{"formula": "zinc-blende gallium arsenide", "sg": "F-43m", "xc": "HSEsol", "bulk elastic modulus [GPa]": 78, "lab value": "bulk modulus 75.5 GPa"}
{"formula": "A15 V3Ge", "sg": "Pm-3n", "xc": "PBE+D3", "net spin moment [μB per atom]": 0.00}
{"formula": "LuCoC2", "sg": "Amm2", "xc": "AM05", "vL [km s⁻¹]": 5.90, "shear wave velocity [km s⁻¹]": 3.37, "Debye characteristic temperature [K]": 495, "lab value": "Debye temperature 444 K (orthorhombic CeNiC2-type, calorimetric, low temperature specific heat)"}
{"formula": "D022 tantalum trialuminide", "xc": "r2SCAN+rVV10", "formation energy from the elements [eV atom⁻¹]": -0.36, "lab value": "formation enthalpy -26.1 kcal/mol (298 K)"}
{"formula": "β-dimolybdenum nitride", "xc": "HSE06+D3", "a [angstrom]": 4.180, "unit cell dimension c [angstrom]": 7.807, "lab value": "a = 4.21, c = 8.06 Å (tetragonal)"}
{"formula": "HfAg", "sg": "P4/nmm", "xc": "LAK", "V/N [Å³/atom]": 20.5}
{"formula": "rock-salt strontium oxide", "xc": "vdW-DF2", "shear modulus of a randomly oriented polycrystal [GPa]": 55.2, "aggregate Young's modulus [GPa]": 135, "orientation-averaged Poisson's ratio": 0.227, "elastic tensor component C11 [GPa]": 159, "elastic tensor component C12 [GPa]": 44.6, "elastic tensor component C13 [GPa]": 44.6, "lab value": "shear modulus 58.72 GPa (rock salt, single crystal, 300 K, Hill average from single-crystal constants, ultrasonic pulse), Young's modulus 146.9 GPa (240 K, Hill average of single-crystal elastic constants), Poisson's ratio 0.212 (rock salt, single crystal, 300 K, Hill average from single-crystal constants, ultrasonic pulse), C11 170 GPa (298 K), C12 43.5 GPa (rock salt, single crystal)"}
{"formula": "Cu3PS4", "sg": "Pmn21", "case": "on the r2SCAN structure", "xc": "HSE06 with spin-orbit coupling", "theoretical Eg^dir [eV]": 2.34}